According to PBE, AlSb [P6₃/mmc, hexagonal] has a cell volume per atom of 24.2 Å³ per atom. When AlSb (F-43m) is measured, the volume is 28.86 Å³/atom (diffraction). According to MS2, trigonal Te [P3₁21, trigonal] has a C44 of 37.97 GPa, a Poisson's ratio from the Hill-averaged bulk and shear moduli of 0.188, an aggregate compressional wave velocity VP of 2.784 km s⁻¹, a transverse wave speed cT in a polycrystalline solid of 1.726 km s⁻¹ and a Debye characteristic temperature from elastic data of 177.2 K. When it is measured, the C44 is 31.8 GPa (single crystal), the Poisson's ratio is 0.33 (hexagonal), the longitudinal speed of sound is 2610 m/s (hexagonal, 293 K), the transverse speed of sound is 1.41 km/s (polycrystal, 98% dense, ultrasonic pulse-echo) and the Debye temperature is 153 K (low temperature limit). According to PBEsol, Y2ScGaN4 [P4mm] (on the lattice of Y2ScInN4) has a calculated energy band gap of 0.43 eV. According to MS2, YInN2 [I41/amd] has an electron effective mass m* of 0.18 m_e. At the PBEsol level, TaZr₂C₃ [I4/mmm, tetragonal] (using the TaZr₂N₃ cell parameters) shows a mean nearest-neighbor separation of 2.211 angstrom and an average distance from the C site to its 6 nearest neighbors of 2.246 angstrom. According to PBEsol, Ag5CuSn2 [Pmm2] (-3% biaxial strain in the (100) plane, other dimensions held) has an electronic DOS in a window of about ±0.2 eV centered on the Fermi energy of 0.233 states/eV per atom, a strain-induced change in total energy of 26.75 meV per atom and an average in-plane stress (tensile positive) of -8.748 GPa. At the LDA level, H₂O [C222₁, orthorhombic] shows a heat of formation of -1.36 eV per atom. In experiments on H2O (ice, P63/mmc), the formation enthalpy is -70.4 kcal/mol (273 K, at 0 C, from gaseous H2 and O2). According to MACE-MPA-0 (machine-learned potential), α-quartz SiO₂ has a cell volume per atom of 13.4 Å³ per atom. As measured, it has a volume of 12.54 Å³/atom (diffraction). At the SevenNet-0 (machine-learned potential) level, In₂GaAlSb₄ [P3m1, trigonal] (remark: without LO-TO splitting) shows a highest Γ-point phonon frequency of 272 cm^-1. According to PBE+D3(BJ), TaNb₃Te₈ [P2/m, monoclinic] has an electronic DOS in a window of about ±0.4 eV centered on the Fermi energy of 0.647 states/eV per atom. At the PBE level, RbAlO₂ [Fd3̄m, cubic] (+3% (110) biaxial strain) (remark: doubtful) shows a hole effective mass mh* harmonically averaged over directions of 1.530 m_e and a strain-induced change in total energy of 16.51 meV per atom. At the PBEsol level, Sc₂BiAlO₆ [P6̄m2, hexagonal] (remark: without LO-TO splitting) shows a highest Γ-point phonon frequency of 840 cm^-1. At the PBE+D3(BJ) level, SnMgO₂ [P2₁/m, monoclinic] (remark: doubtful) shows a calculated smallest direct gap of 2.306 eV. According to HSE06, W2MoSi6 [C222] (-0.5% uniaxial strain along [001]) (remark: doubtful: it includes the strain energy of another functional's geometry) has a strain-induced change in total energy of -0.533 meV per atom. At the PBEsol level, Na₂BiSbO₆ [R3, rhombohedral] shows a calculated smallest direct gap of 0.787 eV. According to PBE, GeSb₂S₄ [I4̄m2, tetragonal] has a lowest zone-center optical phonon frequency (negative if imaginary) of -168.8 cm^-1.